Simulation summary

When the Br$_{\mathrm{Se}}$ defect in ordered MoS$_{1.5}$Se$_{0.5}$ (P2$_1$/m) (substituted fraction x = 1/4) is calculated with r²SCAN+D3(BJ), the a-axis length is 5.551 Å, the length of lattice vector b is 3.205 Å, the lattice constant c is 12.57 Å, the ⟨d$_{NN}$⟩ (dopant site, 3-fold coordination) is 2.652 Å and the relative change in mean atomic volume is 0.450 %. When α-Ga2O3 (R-3c) is calculated with DFT (PBE), the a-axis length is 5.066 Å, the lattice constant c is 13.64 Å, the density is 6.159 g/cm3, the mean NN distance is 1.955 Å and the min. internuclear distance is 1.955 Å. As measured, Ga2O3 (R-3c) has a = 4.982, c = 13.433 Å (powder) and a density of 6.44 g/cm³ (alpha).